| formula | space group | case | measured | method | remark | V/N [Å3/atom] |
|---|---|---|---|---|---|---|
| C10H10Cl2CdN6O2 | P-1 | - | - | r²SCAN+D3(BJ) | - | 10.6 |
| UMn2Ge2 | I4/mmm | +3.6% biaxial strain in the (001) plane | unstrained UMn2Ge2 (I4/mmm): volume 17.12 Å³/atom (diffraction) | HSE | doubtful | 20.4 |
| Ti2PtNiCu2Al2 | P-4m2 | - | - | vdW-DF | - | 14.4 |
| orthorhombic NiGe2 (nickel digermanide) | Cmce | ε_biax = -1% in the (010) plane | - | GGA-PBEsol | - | 14.5 |